DFT results

formula, space group, measured, functional, V/N [Å3/atom]
SrCuSF, "P4/nmm, no. 129", volume 16.94 Å³/atom (diffraction), DFT-r2SCAN, 16.7
Ag12Cd5AlSn5MoTe12Se12, "C2, no. 5", -, r2SCAN+rVV10, 29.8